Simulation summary

Mn3Si (Pm-3n), at 8 GPa | r2SCAN meta-GGA (remark: doubtful) | V/N: 11 Å³ per atom [experimental value: Mn3Si (Fm-3m) at ambient pressure: volume = 11.71 Å³/atom (diffraction)]
IrFe$_3$ (P6$_3$/mmc), biaxial ε$_∥$ = +1.5%, (0001) plane | GGA-PBEsol | V/N: 11 Å³ per atom
MgCaGe (P$\bar{6}$2m) | r2SCAN+D3(BJ) | V/N: 23 Å³ per atom
ordered ReO3-type ZrFeF$_6$ | PET-OMat-S (machine-learned potential) | V/N: 17 Å³ per atom
Sn$_2$Zr$_2$S$_5$Se$_3$ (P3m1), under 8 GPa pressure | rev-vdW-DF2 | V/N: 21 Å³ per atom
Cu5Au2Al (I4/mmm) | MACE-MPA-0 (machine-learned potential) | V/N: 14 Å³ per atom
In$_4$Ga$_3$P$_5$Bi$_2$ (R3m) | GGA-PBEsol | V/N: 21 Å³ per atom
Ni2Ge (P4/nmm), +2% biaxial strain in the (001) plane | GGA-PBEsol | V/N: 12 Å³ per atom
Be$_7$CdS$_5$Se$_3$ (P3m1) | WC | V/N: 16 Å³ per atom
CuBS$_2$ (I$\bar{4}$2d), biaxial ε$_∥$ = -1.6%, (100) plane | HSE06 hybrid DFT | V/N: 14 Å³ per atom
KRbCl$_2$F$_{12}$ (R$\bar{3}$) | HSE06 hybrid DFT | V/N: 16 Å³ per atom
α-NiMoO4 (C2/m), +0.8% biaxial strain in the (001) plane | HSE06 hybrid DFT | V/N: 12 Å³ per atom